When rock-salt AgBr in Fm-3m, No. 225 (P21/m starting geometry) is calculated with GFN1-xTB (tight binding), the mean atomic volume is 25.1 Å^3/atom. As measured, AgBr (Fm-3m) has a volume of 24.07 Å³/atom (diffraction).

We ran GGA-PBEsol on CaTi2SnO6 in Fm-3m and found that its mean atomic volume is 11.6 Å^3/atom.